cubic HgF$_{2}$ was studied in PW91 (remark: without LO-TO splitting), where its highest Γ-point phonon frequency equals 231 cm⁻¹. Within MACE-MPA-0+D3(BJ) (machine-learned potential), AgAuS [Cmcm] (remark: without LO-TO splitting) is found to have a highest Γ-point phonon frequency of 284 cm⁻¹. MgZnO$_{2}$ [P3m1] was studied in MACE-MPA-0+D3(BJ) (machine-learned potential) (remark: without LO-TO splitting), where its highest Γ-point phonon frequency equals 525 cm⁻¹. MgCdTe$_{2}$ [P4/mmm] (-0.5% uniaxial deformation along [001]) was studied in PET-OMAD-S (machine-learned potential) (remark: without LO-TO splitting), where its highest Γ-point phonon frequency equals 171 cm⁻¹. Within LDA, a sheet of Sb2Se2Te (+1.5% biaxial strain in its plane) (remark: without LO-TO splitting) is found to have a highest Γ-point phonon frequency of 194 cm⁻¹. Zn$_{2}$SeS [P$\bar{4}$m2] ((001) in-plane biaxial strain of +1%) was studied in Stillinger-Weber (force field) (remark: without LO-TO splitting), where its highest Γ-point phonon frequency equals 436 cm⁻¹. MgAl7 [R-3m] was studied in PET-MAD-S 1.6 (machine-learned potential) (remark: without LO-TO splitting), where its highest Γ-point phonon frequency equals 344 cm⁻¹. Within LDA, K$_{4}$CdP$_{2}$ [R$\bar{3}$m] (+2% uniaxial deformation along [0001]) (remark: without LO-TO splitting) is found to have a highest Γ-point phonon frequency of 345 cm⁻¹. Measurements on unstrained K4CdP2 (R-3m) find a highest zone-centre phonon of 355 cm⁻¹ (powder, far-infrared absorption). Within MACE-MPA-0+D3(BJ) (machine-learned potential), InSbSe$_{2}$Te [R3m] ((0001) in-plane biaxial strain of -2%) (remark: without LO-TO splitting) is found to have a highest Γ-point phonon frequency of 206 cm⁻¹. BaSrZr$_{2}$O$_{6}$ [Fm$\bar{3}$m] (keeping the BaCaZr$_{2}$O$_{6}$ lattice) was studied in r2SCAN (remark: without LO-TO splitting), where its highest Γ-point phonon frequency equals 843 cm⁻¹. Within CHGNet 0.3.0 (machine-learned potential), PrHg2 [P6/mmm] (remark: not the ground state; without LO-TO splitting) is found to have a highest Γ-point phonon frequency of 95 cm⁻¹. Within PBE, TaNbC$_{2}$ [P4/mmm] (remark: without LO-TO splitting) is found to have a highest Γ-point phonon frequency of 600 cm⁻¹. ZrC2O6 [C222] was studied in MACE-MPA-0 (machine-learned potential) (remark: without LO-TO splitting), where its highest Γ-point phonon frequency equals 1166 cm⁻¹. Within PBE+D3(BJ), Ga$_{4}$TeSe$_{2}$S [R3m] (remark: without LO-TO splitting) is found to have a highest Γ-point phonon frequency of 310 cm⁻¹. Within PBE, LiInOTe [Pmm2] ((001) biaxial strain, ε$_{∥}$ = -2.25%, ε$_{⊥}$ = 0) (remark: without LO-TO splitting) is found to have a highest Γ-point phonon frequency of 419 cm⁻¹. Zr4Al2CN [P-3m1] was studied in PET-OMat-S (machine-learned potential) (remark: without LO-TO splitting), where its highest Γ-point phonon frequency equals 575 cm⁻¹.